PBE predicts that ZrPtSi2 (space group Pmn21, No. 31) has a distance from zirconium to the furthest atom in its first coordination sphere of 3.573 Å.
PBE predicts that CuSeS (space group Pca21, No. 29) (biaxial ε∥ = +2%, (001) plane) has a calculated band gap of 0.00 eV. In the lab, unstrained CuSeS (phase not stated) shows a band gap of 0 eV (a metal, no gap).
LDA predicts that GeZnO2 (space group P3m1, No. 156) (in the CdZnO2 lattice) has a calculated band gap of 0.68 eV.
MACE-MPA-0 (machine-learned potential) gives CaF2-type platinum dialuminide an atomic volume of 17.4 A^3/atom. Experiment gives it a volume of 17.20 Å³/atom (diffraction).